First-principles data

With AM05, we obtain for 2H-Ag (remark: doubtful) a Fermi-surface average of v_F of 12.43 10⁵ m/s.
With WC, we obtain for HfMoN2 in P-3m1 a Fermi-surface average of v_F of 3.939 10⁵ m/s.
Calculations on cubic Ti3Zn in Pm-3m with DFT (PBE) (remark: doubtful) yield a Fermi-surface average of v_F of 1.834 10⁵ m/s.
With DFT (r2SCAN), we obtain for hexagonal close-packed La (biaxially strained by +2% in the (0001) plane) a Fermi-surface average of v_F of 4.437 10⁵ m/s.
Calculations on cubic ordered Si0.5Sn0.5 in Pm-3m with WC yield a Fermi-surface average of v_F of 13.51 10⁵ m/s and a ΔE relative to P3m1 of 286.0 meV atom⁻¹.
With DFT (r2SCAN), we obtain for Ag2PdAl in P3m1 (at 2.5 GPa) (remark: doubtful) a Fermi-surface average of v_F of 9.200 10⁵ m/s.
Calculations on L12 AuCu3 in Pm-3m (-1.6% biaxial strain in the (001) plane) with BLYP (remark: doubtful) yield a Fermi-surface average of v_F of 8.832 10⁵ m/s.
Calculations on rhombohedral ordered EuSe0.5Te0.5 in R-3m with DFT (PBEsol) yield a Fermi-surface average of v_F of 1.445 10⁵ m/s and a largest atomic spin magnetic moment of 6.801 μB.
Measurements on FeCo2Si (Fm-3m) find an ordered moment of 2.6 μB (L2_1 full Heusler, for Fe, 300 K, XMCD at L2). With WC, we obtain for FeCo2Si in Fm-3m a Fermi-surface average of v_F of 2.597 10⁵ m/s and a largest atomic spin magnetic moment of 2.690 μB.
With DFT-LDA, we obtain for hexagonal GaBNP in P-6m2 a Fermi-surface average of v_F of 2.912 10⁵ m/s.
With DFT (PBE), we obtain for PbTaGe2 in Pmm2 a Fermi-surface average of v_F of 3.587 10⁵ m/s.
With WC, we obtain for Na3Sb in Pmm2 (on the lattice of Ag3Sb) a Fermi-surface average of v_F of 7.405 10⁵ m/s.
Calculations on HfN in P63/mmc (+0.5% biaxial strain in the (0001) plane) with PW91 (remark: doubtful) yield a Fermi-surface average of v_F of 4.749 10⁵ m/s.
With DFT-LDA, we obtain for hexagonal ordered Hf0.5Ti0.5N in P-6m2 (biaxially strained by -3% in the (11-20) plane) (remark: doubtful) a Fermi-surface average of v_F of 4.486 10⁵ m/s.
With r²SCAN+rVV10, we obtain for hexagonal VN in P63/mmc (remark: doubtful) a Fermi-surface average of v_F of 2.564 10⁵ m/s.
With DFT-LDA, we obtain for hexagonal ordered Hf0.5Zr0.5N in P-6m2 (remark: doubtful) a Fermi-surface average of v_F of 4.792 10⁵ m/s.
With DFT (PBE), we obtain for CrB-type YGe in Cmcm (remark: doubtful) a Fermi-surface average of v_F of 4.696 10⁵ m/s.
Calculations on γ-TiCu in P4/nmm with DFT (PBEsol) (remark: doubtful) yield a Fermi-surface average of v_F of 3.935 10⁵ m/s.
Calculations on delafossite PdCoO2 in R-3m (-1.5% uniaxial strain along [1-100]) with DFT (PBE) yield a Fermi-surface average of v_F of 4.520 10⁵ m/s, a strain energy of 1.841 meV atom⁻¹ and an axial stress under uniaxial loading (tensile positive) of -3.728 GPa.
With DFT-LDA, we obtain for Cu3Au-type PdCu3 (remark: doubtful) a Fermi-surface average of v_F of 6.658 10⁵ m/s.
Calculations on orthorhombic MoAg in Cmmm (under uniaxial strain of +2% in the [001] direction, other dimensions fixed) with DFT (PBEsol) (remark: doubtful) yield a Fermi-surface average of v_F of 4.926 10⁵ m/s.
With DFT (PBE), we obtain for SnPb3 in P3m1 (at 1.5 GPa) a Fermi-surface average of v_F of 4.484 10⁵ m/s.
With DFT (PBEsol), we obtain for AuCu3-type ScIn3 (remark: doubtful) a Fermi-surface average of v_F of 5.750 10⁵ m/s.
Calculations on orthorhombic Ag2InSn in Cmmm (biaxially strained by +2% in the (010) plane) with DFT (PBEsol) yield a Fermi-surface average of v_F of 10.71 10⁵ m/s.